According to HSEsol, a sheet of Sn₂Pt₂Se₃S₅ (remark: doubtful) has an ionization potential of 6.24 eV.
According to r²SCAN+SOC, the (100) surface of BaZn2P2 in I4/mmm (4.0 Å film) has an ionization potential of 3.58 eV. Experiment gives BaZn2P2 (I4/mmm) an ionisation energy of 4.9 eV (powder, photoelectron yield spectroscopy).
At the HSEsol level, a sheet of Janus SnSSe in P3m1, trigonal (layer count 2) (remark: doubtful) shows an ionization potential of 6.92 eV.
At the rev-vdW-DF2 level, a sheet of α-lead(II) oxide in P4/nmm, tetragonal (layer count 3) shows an ionization potential of 4.42 eV.